Simulation summary

Crystal; Space group; Case; experiment; Method; Remark; Result
Sn2PtS4Se2; C2/m, monoclinic; +1% (100) biaxial strain, out-of-plane dimension fixed; -; r²SCAN50; -; calculated energy band gap 3.12 eV
zinc-blende ZnSe; F-43m; +3% uniaxial strain along [001], other dimensions held; unstrained ZnSe (zincblende, F-43m): highest zone-centre phonon 207 cm⁻¹ (Raman scattering); SOGGA; without LO-TO splitting; maximum zone-center phonon frequency (no LO-TO splitting) 203 cm-1
Ga2Al5As7; R3m; -; -; DFT (r2SCAN); -; volume per atom 22.8 A^3/atom
RbCdYF6; P312, trigonal; fixed RbCdBiF6 cell; -; DFT-PBEsol; -; calculated direct gap Eg,dir 5.061 eV
tetragonal barium molybdate; -; biaxially strained by -0.75% in the (001) plane; unstrained BaMoO4 (I41/a): band gap 4.43 eV (Urbach fit of absorption edge); hybrid DFT (HSE06); -; calculated direct gap Eg,dir 5.607 eV
Zn5Se3STe; Cm, monoclinic; -; -; DFT-PBEsol; -; volume per atom 22.7 A^3/atom
Pt2AgAu; P2/m, monoclinic; biaxially strained by +1% in the (001) plane; -; PET-MAD-S 1.6 (machine-learned potential); without LO-TO splitting; maximum zone-center phonon frequency (no LO-TO splitting) 191 cm-1
wurtzite ZnS; P63mc; -; ZnS (ZnS type): static permittivity 8.3; SG4; -; static dielectric constant ε0 8.8
Ti3TeO5; P31m, trigonal; -; -; rVV10; doubtful; electron effective mass m* 2.55 m_e
Zn2ZrTiO6; R3; -; -; hybrid DFT (HSE06); -; "calculated density 5.569 g/cc; mean nearest-neighbour (NN) spacing 1.957 angstrom; unit-cell edge length a 5.191 angstrom; cell parameter along the c axis 14.02 angstrom; ⟨dNN⟩ (Zr site, 6-fold coordination) 2.102 angstrom"
Nb2Zn; P4/nmm, tetragonal; -; -; PET-OMAD-S (machine-learned potential); -; volume per atom 16.6 A^3/atom
Bi2OSe2; C2/m, monoclinic; fixed Bi2OS2 cell; -; r²SCAN+rVV10; -; calculated direct gap Eg,dir 1.058 eV